DFT results

According to mBJ, Ba3HfMn2O9 in P-3m1 (+4.5% shear strain between [0001] and [11-20]) has a theoretical band gap E_g of 2.06 eV. According to SCAN+rVV10, the scandium zinc aluminum oxide ScZn3AlO6 in R3m (-0.75% biaxial strain in the (11-20) plane) has a theoretical band gap E_g of 2.49 eV. At the HISS level, CaMg6Pr intermetallic in P-6m2 shows a mean density of states in a window of roughly ±0.2 eV centred on E_F of 0.512 states/eV per atom, a spin polarisation of the electronic states near the Fermi level of 3.59 % and a maximum spin magnetic moment on a single atom of 2.252 μ_B. According to PET-OMAD-S (machine-learned potential), Ge4 Hf4 Mo1 Ta1 Zr2 in I4mm has a ΔE_f of -0.40 eV atom⁻¹. According to DFT (PBEsol), Fe2WCSn in P4/mmm (+2% biaxial strain in the (001) plane) has a mean density of states in a window of roughly ±0.2 eV centred on E_F of 0.641 states/eV per atom, a spin polarisation of the electronic states near the Fermi level of -46.33 %, a maximum spin magnetic moment on a single atom of 1.882 μ_B, an orbital contribution to the magnetic moment of the most magnetic element of 0.081 μ_B, an elastic strain energy of 14.25 meV/atom and a mean in-plane stress (negative in compression) of 8.790 GPa. According to CHGNet 0.3.0+D3(BJ) (machine-learned potential), laitakarite (Bi4Se3) in R-3m has an atomic volume of 30.0 Å³ per atom. In the lab, it shows a volume of 30.08 Å³/atom (diffraction). At the DFT (PBEsol) level, K2NaLaF6 in I4/m shows an atomic volume of 17.7 Å³ per atom. At the r2SCAN meta-GGA level, U2Rh2Sn intermetallic in P4/mbm (+4.5% biaxial strain in the (001) plane, other dimensions held) shows a net magnetic moment μ of 0.87 μB per atom. According to r2SCAN meta-GGA, NiAg4 intermetallic in Immm (on the lattice of AuAg4) has a bulk modulus B_0 of 69 GPa. According to HSE06 hybrid DFT, B3 Ca5 F1 O9 in Cm has a theoretical band gap E_g of 6.02 eV. At the r²SCAN+rVV10 level, the palladium nickel germanide Pd2NiGe4 in R-3m shows an atomic volume of 16.2 Å³ per atom. At the MS-PBEl level, Ba2Mo2CO5 in P4/mmm shows a theoretical band gap E_g of 0.00 eV.